First-principles data

PET-OMat-S (machine-learned potential) gives PbSiO3 (Pm-3m) (-1.6% biaxial strain in the (111) plane) an atomic volume of 10.2 A^3/atom. When unstrained PbSiO3 (P2/c) is measured, the volume is 14.79 Å³/atom (diffraction).

DFT (PBEsol) gives lanthanum oxide iodide (LaOI) (P4/nmm) an atomic volume of 25.9 A^3/atom. In experiments on it, the volume is 26.12 Å³/atom (diffraction).

DFT (PBEsol) gives CdPbSSe (R3m) (under biaxial strain of +1% in the (11-20) plane) an atomic volume of 24.1 A^3/atom.

GFN1-xTB (tight binding) gives Si5GeN8 (Cc) (uniaxial [100] strain of -0.8%) an atomic volume of 11.6 A^3/atom.

DFT (PBE) predicts that zinc monoxide (ZnO) (uniaxial [11-20] strain of +1%) has an atomic volume of 12.4 A^3/atom. Experimentally, unstrained ZnO (P63mc) has a volume of 11.90 Å³/atom (293 K, diffraction).

r2SCAN meta-GGA predicts that Ti2Te3 (P-31c) has an atomic volume of 25.4 A^3/atom.

DFT (PBEsol) gives PtInSn (F-43m) (uniaxial [001] strain of +1.2%) an atomic volume of 22.0 A^3/atom.

r2SCAN meta-GGA predicts that CdHgSe2 (P-4m2) has an atomic volume of 29.3 A^3/atom.

rSCAN predicts that W4Mo2Ir3Ag3 (Pm) has an atomic volume of 15.3 A^3/atom.

PET-MAD-S 1.6 (machine-learned potential) gives SnSc2S2Te2 (I-4m2) an atomic volume of 26.4 A^3/atom.

MACE-MPA-0+D3(BJ) (machine-learned potential) gives LiBiI4 (C2/m) an atomic volume of 36.6 A^3/atom.

DFT (PBE) predicts that GaAl3As4 (R3m) has an atomic volume of 23.5 A^3/atom.

DFT (PBEsol) predicts that VWN2 (Amm2) has an atomic volume of 9.3 A^3/atom.

DFT (PBEsol) gives TiVSi4 (F222) an atomic volume of 13.1 A^3/atom.

GFN1-xTB (tight binding) predicts that CoNiSi4 (R-3m) has an atomic volume of 14.2 A^3/atom.

PBE+D3(BJ) gives ReSSe (P-3m1) (under biaxial strain of +1% in the (0001) plane) an atomic volume of 18.1 A^3/atom.